Simulation summary

Experimentally, Cs2AgBiCl6 (Fm-3m) has a highest zone-centre phonon of 280 cm⁻¹ (single crystal, Raman spectroscopy at 532 nm). At the DFT (PBE) level, caesium silver bismuth chloride double perovskite in Fm-3m (remark: without LO-TO splitting) shows a highest optical phonon frequency at Γ of 256 cm^-1.
At the DFT (PBE) level, C2 Nb1 Ti1 in P4/mmm (under 1.5 GPa pressure) (remark: without LO-TO splitting) shows a highest optical phonon frequency at Γ of 599 cm^-1.
According to DFT (PBEsol), MnFePdNi in Pmmm (remark: without LO-TO splitting) has a highest optical phonon frequency at Γ of 290 cm^-1.
In the lab, Si0.5Ge0.5 (diamond-type random alloy, Fd-3m) shows a highest zone-centre phonon of 490 cm⁻¹ (film, 300 K, Raman scattering). At the PET-MAD-S 1.6 (machine-learned potential) level, Ge1 Si1 in Ama2 (under uniaxial strain of +1.6% in the [100] direction) (remark: without LO-TO splitting) shows a highest optical phonon frequency at Γ of 465 cm^-1.